Computed values

We ran DFT (r2SCAN) on Co5Cu (P-62m) and found that its density of states within about 0.2 eV of the Fermi energy is 0.627 states/eV per atom, its spin polarization near the Fermi level is -57.31 % and its maximum site-projected spin moment is 1.791 μB.
We ran revTPSS on ruthenium platinum nickel silicide (RuPt2NiSi4) (Pm, No. 6) and found that its density of states within about 0.2 eV of the Fermi energy is 0.361 states/eV per atom.
We ran optB88-vdW on SnTiS2Se2 (P3m1, No. 156) (in the unit cell of SnNbS2Se2) and found that its density of states within about 0.2 eV of the Fermi energy is 0.425 states/eV per atom.
We ran DFT-PBEsol on intermetallic PdNiCu2Sn4 (P-3m1, No. 164) and found that its density of states within about 0.2 eV of the Fermi energy is 0.373 states/eV per atom.
We ran DFT-PBE on TaBGe2 (R3m, No. 160) (in the unit cell of VBGe2) and found that its density of states within about 0.2 eV of the Fermi energy is 0.276 states/eV per atom and its average Fermi velocity is 7.755 10⁵ m/s.
Measurements on W (Im-3m) find a shear modulus of 160 GPa (298 K, annealed), a Young's modulus of 411 GPa (bcc), a C11 of 523 GPa (bcc, single crystal, 298 K) and a C12 of 198 GPa (cubic, single crystal, 293 K). When W (Im-3m) is calculated with DFT (r2SCAN), the density of states within about 0.2 eV of the Fermi energy is 0.392 states/eV per atom, the average Fermi velocity is 8.519 10⁵ m/s, the Hill-averaged shear modulus G_H is 160.5 GPa, the isotropic Young's modulus in the Voigt–Reuss–Hill (VRH) scheme is 412.5 GPa, the elastic stiffness constant C11 is 552.0 GPa and the elastic stiffness constant C12 is 204.3 GPa.
When delta′-LiAl3 (Pm-3m) (+1.5% uniaxial strain along [111], other dimensions held) is calculated with DFT-PBE, the density of states within about 0.2 eV of the Fermi energy is 0.318 states/eV per atom and the average Fermi velocity is 11.89 10⁵ m/s.
In the lab, AgNiO2 (2H delafossite, charge-ordered tripled cell, P6322) shows an ordered moment of 1.552 μB (for Ni, 4 K, neutron powder diffraction). We ran RPBE on 2H-silver nickelate (P6_3/mmc, No. 194) and found that its density of states within about 0.2 eV of the Fermi energy is 0.495 states/eV per atom, its spin polarization near the Fermi level is 84.38 % and its maximum site-projected spin moment is 0.785 μB.
We ran DFT-PBEsol on ordered Hf0.5Ti0.5GeSi (F222, No. 22) ((001) in-plane biaxial strain of -2.4%) and found that its density of states within about 0.2 eV of the Fermi energy is 0.346 states/eV per atom, its strain-induced change in total energy is 17.49 meV atom⁻¹ and its mean biaxial stress (tension positive) is -8.184 GPa.
When titanium molybdenum nitride (TiMoN2) (R-3m, No. 166) is calculated with LAK, the density of states within about 0.2 eV of the Fermi energy is 0.479 states/eV per atom and the average Fermi velocity is 5.621 10⁵ m/s.
We ran DFT-PBE on intermetallic MnRuCo2Pb2 (P-3m1, No. 164) and found that its density of states within about 0.2 eV of the Fermi energy is 0.582 states/eV per atom, its spin polarization near the Fermi level is 15.30 % and its maximum site-projected spin moment is 3.469 μB.
We ran DFT-PBE on L12 TaCo3 (Pm-3m, No. 221) and found that its density of states within about 0.2 eV of the Fermi energy is 1.002 states/eV per atom, its average Fermi velocity is 2.495 10⁵ m/s, its Hill-averaged shear modulus G_H is 138.1 GPa, its isotropic Young's modulus in the Voigt–Reuss–Hill (VRH) scheme is 349.3 GPa, its elastic stiffness constant C11 is 377.3 GPa and its elastic stiffness constant C12 is 182.7 GPa.
When SiGa (F-43m, No. 216) is calculated with DFT-PBEsol, the density of states within about 0.2 eV of the Fermi energy is 0.572 states/eV per atom, the average Fermi velocity is 7.787 10⁵ m/s and the energy difference ΔE with respect to the I-4m2 phase is 114.6 meV atom⁻¹.
When a two-dimensional crystal of ordered Hf0.5Ti0.5SeTe (+1.2% in-plane uniaxial strain perpendicular to the shortest lattice vector) is calculated with DFT-PBE, the density of states within about 0.2 eV of the Fermi energy is 0.262 states/eV per atom, the strain-induced change in total energy is 1.001 meV atom⁻¹ and the σ_2D (uniaxial, tensile positive) is 0.603 N/m.
Experiment gives Ru (P63/mmc) a shear modulus of 173 GPa (hcp, 298 K, annealed), a Young's modulus of 414 GPa (annealed), a C11 of 563 GPa (hexagonal, single crystal, 298 K) and a C12 of 188 GPa (hcp, 300 K). When hexagonal close-packed ruthenium metal is calculated with DFT-PBE, the density of states within about 0.2 eV of the Fermi energy is 0.796 states/eV per atom, the average Fermi velocity is 6.572 10⁵ m/s, the Hill-averaged shear modulus G_H is 196.7 GPa, the isotropic Young's modulus in the Voigt–Reuss–Hill (VRH) scheme is 490.2 GPa, the elastic stiffness constant C11 is 580.6 GPa and the elastic stiffness constant C12 is 192.2 GPa.
When NbMnSi (P-62m) (+3% biaxial strain in the (0001) plane) is calculated with SCAN, the density of states within about 0.2 eV of the Fermi energy is 0.862 states/eV per atom, the spin polarization near the Fermi level is -53.16 % and the maximum site-projected spin moment is 2.699 μB.